DFT results

Formula  Symmetry  Case  Theory  Remark  Result  expt.
Ti2Mo2CN (100)  Imm2, no. 44  slab thickness = 6.3 Å  PBEsol  -  surface energy 2.24 J m-2  -
Sc4PdPt3Sb4  P-43m  -  MACE-MPA-0 (machine-learned potential)  -  Voigt–Reuss–Hill shear modulus 46.67 GPa; VRH Young's modulus 122.5 GPa; maximum zone-centre phonon frequency ω_max of the modelled cell 206.7 cm⁻¹; energy of mixing ΔE_mix (reference states: ScPdSb and ScPtSb, both in space group F-43m) 2.173 meV/atom; ν (Hill average) 0.312; polycrystalline longitudinal elastic wave velocity vl 4.432 km/s  -
Zr2TiGeO8  Cm  -  revPBE  -  calculated largest eigenvalue gap in the neighborhood of the Fermi level 3.050 eV; calculated HOMO-LUMO gap 3.050 eV  -
Si3C5  P3m1  -  GFN1-xTB (tight binding)  -  volume per atom 9.9 Å³/atom  -
Na2SeO4  Fddd, no. 70  neutral native selenium interstitial (Se(i)), pure-element reservoirs, 28-atom supercell  MACE-MPA-0+D3(BJ) (machine-learned potential)  -  ΔEf 2.22 eV  -
Ge2Si3 (001)  C2/m, no. 12  hydrogen-terminated film, 10.7 Å thick  PBE  -  calculated band gap 1.25 eV  -
Ni2O3  R-3c, no. 167  -  PBEsol  doubtful: it includes the strain energy of another functional's geometry  E_form -0.88 eV per atom  Ni2O3 (phase not stated): formation enthalpy = -489.5 kJ/mol
ScIn2GaN4 (11-20)  R-3m, no. 166  slab thickness = 4.8 Å  r²SCAN  -  vacuum work function 4.34 eV  -
Y4Sb2S3  P-6m2, no. 187  antimony-site germanium (Ge(Sb)) (site 1 of 2), 25% Ge doping  PBEsol  doubtful  net spin magnetisation per cell 0.258 μB; largest local magnetic moment (spin contribution) 0.052 μB  -
CaWO4  I41/a  -  PBE  -  volume per atom 13.6 Å³/atom  volume = 13.03 Å³/atom (diffraction)
TaGaP  P-62m  -  PBEsol  -  density of states within about 0.4 eV of the Fermi energy 0.479 states/eV per atom  -
HfPtSi2  Pmn21, no. 31  -  PBEsol  -  lowest zone-center optical phonon frequency (negative if imaginary) 74.60 cm⁻¹  -